Formula  Space group  System  experiment  Theory  Remark  Result
ordered Ru2Si0.5Ge0.5  Pmn21  -  -  DFT (PBEsol)  -  frequency of the lowest Γ-point optical mode (negative values denote imaginary frequencies) 98.09 cm-1
Ca3Ag2Sn  P4/mmm  -  -  HISS  doubtful  S-wave velocity of the polycrystalline material 2.077 km/s; θ_D from the mean sound velocity 229.1 K
In3Y4BN8  P3m1  at 5 GPa  -  HSE06 hybrid DFT  -  calculated E_gap 1.2 eV
Co1 Ir1 Nb2 Pt8  P-4m2  -  -  r2SCAN meta-GGA  doubtful: two programs disagree under PBEsol  density of states within about 0.4 eV of the Fermi energy 0.851 states/eV per atom; largest atomic spin magnetic moment 2.220 Bohr magnetons
Si2 W1 Zr2  P4/mbm  -  -  TM  -  E_f -0.9 eV per atom
Ag1 Eu2 Pd2  C2/c  -  -  HSE06 hybrid DFT  -  density of states within about 0.2 eV of the Fermi energy 0.282 states/eV per atom; spin polarization near the Fermi level 21.83 %; largest atomic spin magnetic moment 6.979 Bohr magnetons
Hf7 Ru1  I4/mmm  -  -  r2SCAN meta-GGA  -  volume per atom 21 Å³/atom
ZnGa2S4 (zinc thiogallate)  P-3m1  at 8 GPa  -  HSE06+D3  -  electron band mass 0.42 m₀
CaSiF6 (calcium hexafluorosilicate)  R-3  -  -  SCAN  -  electron band mass 0.58 m₀
Hg2 Mg1 Te6 Zn3  Pmm2  -  -  DFT (PBEsol)  -  S-wave velocity of the polycrystalline material 1.666 km/s; θ_D from the mean sound velocity 177.2 K
CdZrSi2O7  C2  -4.5% uniaxial strain along [100]  -  GW (G0W0 from HSE06)  -  calculated E_gap 6.5 eV
BaSrAl4S8  C222  -2% biaxial strain in the (100) plane  -  DFT (PBEsol)  -  E_strain 4.477 meV atom⁻¹; mean in-plane stress σ_∥ (positive = tensile) -1.583 GPa
Br1 C2 Cs1 N2 Pd1  I4/mmm  at 2 GPa  -  DFT-LDA  -  calculated E_gap 0.4 eV
Al1 As3 B1 Ga1  Cm  -  -  SevenNet-0 (machine-learned potential)  -  frequency of the lowest Γ-point optical mode (negative values denote imaginary frequencies) 81.74 cm-1
Al2 Cu1 Ir2 Ni1  P4mm  -  -  r2SCAN meta-GGA  -  lattice parameter a 2.970 Å; length of lattice vector c 17.28 Å; theoretical density 12.22 g cm⁻³; ⟨d_NN⟩ 2.519 Å; shortest Ni–X distance (X in the first shell) 2.455 Å; maximum first-shell Ni–neighbour separation r_max 2.970 Å
Pt1 Sn2 Te6  P-3m1  (10-10) in-plane biaxial strain of -3.6%, no out-of-plane cell relaxation  -  r2SCAN+rVV10  doubtful  E_strain 23.04 meV atom⁻¹
LaMnGe  Pmmn  spins 90° spiral  LaMnGe (P4/nmm): ordered moment 2.41 μB (for Mn, 280 K, neutron powder diffraction)  DFT (PBEsol)  -  density of states within about 0.4 eV of the Fermi energy 1.018 states/eV per atom; largest atomic spin magnetic moment 2.542 Bohr magnetons; ΔE vs. the calculation with initially parallel spins 3.741 meV per Mn atom
In2 Ni1 Sn1  P3m1  -  -  DFT (PBEsol)  -  theoretical density 7.850 g cm⁻³; ⟨d_NN⟩ 2.737 Å; lattice parameter a 3.417 Å; length of lattice vector c 8.512 Å; avg. NN distance at the Sn site (12 neighbors) 3.168 Å
CdSe  Cmcm  -  CdSe (α, P63mc): formation enthalpy -147.7 kJ/mol (298.15 K, second-law evaluation, Knudsen effusion vapour pressure)  r2SCAN+rVV10  -  E_f -0.5 eV per atom
K2 O6 Ti1 Zr1  Cm  +0.8% [100] uniaxial strain  -  DD-r2SCANH  -  calculated smallest direct gap 5.104 eV
C14H18Au2Cl4N2  C2/m  -  -  HISS  -  calculated E_gap 3.0 eV
Al4 B3 Sb7  Imm2  -  -  DFT (PBEsol)  -  frequency of the lowest Γ-point optical mode (negative values denote imaginary frequencies) 40.18 cm-1
Cu6 F8 Sr1  R-3  +2.25% (0001) biaxial strain  -  GW (G0W0 from PBEsol)  -  calculated smallest direct gap 1.467 eV
TaW4CrN6  P-6m2  -  -  MACE-MPA-0 (machine-learned potential)  without LO-TO splitting  maximum zone-center phonon frequency (no LO-TO splitting) 558 cm-1
Ga1 Li3  Fm-3m  -  -  LDA (VWN)  -  density of states within about 0.2 eV of the Fermi energy 0.399 states/eV per atom; Fermi velocity averaged over the Fermi surface 8.022 10⁵ m/s
Hf2 S2 Se4 V1  P-3m1  -  -  rVV10  -  E_f -1.2 eV per atom
Fe1 Ir1 Ni1 Ta1  Pmmm  -  -  DFT (PBEsol)  -  E_f -0.4 eV per atom
Co4 Ni3 Pt3  P3m1  -  -  DFT-LDA  -  net spin moment 1.0 Bohr magnetons per atom
Cd8 S5 Se2 Te1  P3m1  -  -  PET-OMat-S (machine-learned potential)  -  elastic constant C44 11.66 GPa; Poisson's ratio from the Hill-averaged bulk and shear moduli 0.358; longitudinal acoustic velocity (polycrystalline average) 3.693 km/s; S-wave velocity of the polycrystalline material 1.736 km/s; θ_D from the mean sound velocity 191.1 K
Li5HF4  R-3m  +4.5% biaxial strain in the (0001) plane  -  r2SCAN meta-GGA  -  electron band mass 0.76 m₀
C4H9N7  P21/m  at 4 GPa  -  rVV10  doubtful  m_h* (harmonic average over directions) 6.120 m₀
Cd1 Cs1 H3  Pm-3m  -  -  SevenNet-0 (machine-learned potential)  -  E_f 0.0 eV per atom